Calculated properties

rhombohedral InGa₃N₄ (R3m, no. 160), +1.5% shear strain between [1-100] and [11-20] by evGW@r2SCAN => computed electronic band gap 1.79 eV [experiment: In0.25Ga0.75N (alloy, wurtzite, P63mc): band gap = 2.71 eV (film, spectroscopic ellipsometry)]
La3SnO (Pm-3m), -1.6% biaxial strain in the (001) plane by SevenNet-0 (machine-learned potential) (remark: without LO-TO splitting) => highest Γ-point phonon frequency 177 cm-1
tetragonal Ca₂LaY (P4mm, no. 99) by HSE06 (remark: without LO-TO splitting) => highest Γ-point phonon frequency 159 cm-1
tetragonal Nb₃B₂ (P4/mbm, no. 127) by r2SCAN+D3(BJ)+SOC => formation enthalpy -0.73 eV atom⁻¹
MgCdSTe (P3m1), +0.5% uniaxial strain along [0001] by PET-OMat-S+D3(BJ) (machine-learned potential) (remark: without LO-TO splitting) => highest Γ-point phonon frequency 353 cm-1
monoclinic LaLu₃N₂Se₂F₂ (Cm, no. 8), +0.5% biaxial strain in the (010) plane by PBEsol => frequency of the lowest Γ-point optical mode (negative values denote imaginary frequencies) 63.50 cm-1, mean clamped-ion dielectric constant 6.268, polarization-averaged long-wavelength refractive index 2.504
coesite (silicon(IV) oxide), -1.2% biaxial strain in the (100) plane by r2SCAN => cell volume per atom 11.3 Å3/atom [experiment: unstrained SiO2 (C2/c): volume = 11.39 Å³/atom (diffraction)]
cubic Hf₂NbPt (Fm-3m, no. 225) by PBEsol (remark: without LO-TO splitting) => highest Γ-point phonon frequency 185 cm-1